r2SCAN gives the (10-17) Sc$_2$SiTe surface [R-3m] a WF of 4.54 eV.

r2SCAN gives the (20-1) Y$_2$Tc$_2$C$_3$ surface [C2/m] a surface formation energy of 2.14 J m-2.

linear response in r²SCAN predicts that Mo$_7$Tc [Im-3m] has a λ$_{ep}$ of 0.73.

r2SCAN predicts that Heusler Fe$_2$TiGa has an E$_{form}$ of -0.19 eV atom⁻¹.

r2SCAN predicts that Cu$_2$HgIn$_2$S$_5$ [Cm] has a bulk modulus of 69 GPa.

r2SCAN predicts that CaPbZr$_2$O$_6$ [Pmc2$_1$] has a bulk modulus of 115 GPa.

r2SCAN gives Sr$_2$Rh$_2$Cu$_{15}$ [R-3m] a magnetic moment per atom of 0.00 μ_B/atom.

r²SCAN+rVV10 predicts that MgSb$_2$Te$_4$ [R-3m] has a DOS effective mass of electrons m$_{de}$ of 0.60 mₑ, a valence-band DOS effective mass of 0.42 mₑ, a minimum energy separation to the next conduction band for states near the CBM of 0.30 eV, an effective electron mass m$_n$* in the direction of lowest mass of 0.20 mₑ, a maximum directional electron effective mass of 0.27 mₑ and a magnitude of the exchange splitting of the conduction band edge of 0.00 eV.

r²SCANh, of the electrons alone, at long wavelengths gives La$_3$GaO$_6$ [Cmc2$_1$] a Δn of 0.022 and a refr. index of 1.960.

r2SCAN gives Nd$_3$BiO$_6$ [R-3] an E$_{form}$ of -3.02 eV atom⁻¹.

r²SCAN+rVV10 gives the (0001) CaBi$_2$Se$_4$ surface [R-3m] a surface formation energy of 0.14 J m-2.

r²SCAN+rVV10, for the best-conducting or the mean polarisation gives Cu$_3$SbTe$_4$ [C2/m] a lowest plasmon energy for the most conductive or the average polarisation of 16.65 eV.

r²SCAN, from the optical spectrum gives Pa$_2$ZnAl$_3$ [P6$_3$/mmc] a Drude plasma energy ħω_p of 3.06 eV.

Boltzmann equation in r²SCAN gives LaLu$_3$S$_6$ [P2$_1$/m] a fraction of the phonon thermal conductivity carried by interband tunneling at 300 K (r2SCAN BTE) of 5.71 %, a max-to-min anisotropy ratio of the phonon thermal conductivity at 300 K from r²SCAN BTE calculations of 1.77, a smallest principal value of the lattice thermal conductivity tensor at 300 K calculated with the r²SCAN functional of 2.45 W/m-K, an average frequency-normalised phonon linewidth at 300 K (Boltzmann transport, r2SCAN) of 1.68 % and a κ$_l$,avg (300 K, phonon BTE, r2SCAN) of 3.40 W/m-K.

full matrix elements in PBEsol, on HSE06's bands gives Ag2SiSe3 [Cc] a full-matrix-element electron mobility of 340 cm²/(V s).

r²SCAN+rVV10 predicts that Pb$_3$SnTe$_4$ [P4/mmm] has a magnetic moment per atom of 0.00 μ_B/atom.

r2SCAN predicts that the (211) Mg$_4$Rh$_7$As$_6$ surface [Im-3m] has a surface formation energy of 1.23 J m-2.

HSE06 with spin-orbit coupling where it matters, at 300 K predicts that Ba$_3$La$_4$O$_9$ [R3] (carriers: electrons) has a density of states effective mass for electrons m$_{de}$ with the HSE06 hybrid functional of 0.57 mₑ.

r²SCAN, from the optical spectrum gives ScPdBC [P4/nmm] a Drude plasma energy ħω_p of 3.17 eV.

PBEsol, harmonic gives monoclinic hafnium oxide a lowest non-acoustic phonon frequency at Γ using the PBEsol functional (negative values denote imaginary modes) of 116 cm⁻¹, a PBEsol wavenumber of the highest mode at q = 0 with no LO-TO correction of 756 cm⁻¹, a lowest phonon frequency at cell-doubling q-points (PBEsol, negative if imaginary) of 78 cm⁻¹, a PBEsol frequency of the most unstable phonon mode (negative, or 0 if no mode is unstable) of 0 cm⁻¹, a maximum phonon frequency (PBEsol) of 790 cm⁻¹ and a centroid of the PBEsol phonon density of states of 363 cm⁻¹. In the lab, HfO2 (P21/c) shows a highest zone-centre phonon of 773 cm⁻¹ (Raman scattering).

TASK gives Sr$_5$W$_3$O$_{14}$ [Aea2] a calculated direct–fundamental bandgap difference (TASK) of 0.21 eV.

r²SCAN+rVV10 gives I-copper tungsten selenide a cell volume per atom of 23.5 A^3/atom.

strained cells' stresses (r²SCAN) gives ordered Hg$_{0.5}$Zn$_{0.5}$S [R3m] an AMSET input longitudinal modulus of 95 GPa.

r²SCAN+rVV10 gives Cd$_5$OS$_4$ [I-4] an E$_{form}$ of -0.85 eV atom⁻¹.

r²SCAN+U gives Cu2CoSiO5 [C2/m] a mass density of 4.75 g cm⁻³ and an energy above the lowest-energy combination of other phases of 37 meV/atom.

r2SCAN predicts that Lu5Si3 [P63/mcm] has a cell volume per atom of 22.2 A^3/atom. Measurements on it find a volume of 22.35 Å³/atom (diffraction).

r²SCAN+U gives Y$_2$CuGe$_4$O$_{12}$ [P-1] an E$_{form}$ of -2.38 eV atom⁻¹.

r²SCAN+rVV10 predicts that Ga$_8$BiAs$_7$ [F-43m] (remark: with spin-orbit coupling) has an energy above the lowest-energy combination of other phases of 41 meV/atom.

r2SCAN gives matlockite-type strontium fluorochloride a mass density of 3.97 g cm⁻³, an energy above the lowest-energy combination of other phases of -57 meV/atom and a cohesive energy of 4.93 eV atom⁻¹.

r²SCAN+rVV10 gives Al$_5$As$_3$Se$_3$ [Pmm2] an E$_{form}$ of -0.78 eV atom⁻¹.

r²SCAN+rVV10 gives potassium fluoroselenite (KSeO$_2$F) [P2$_1$/m] a G of 12 GPa and an E-modulus of 32 GPa.

r2SCAN predicts that the (110) MgSnP$_2$ surface [I-42d] has an IP of 5.67 eV.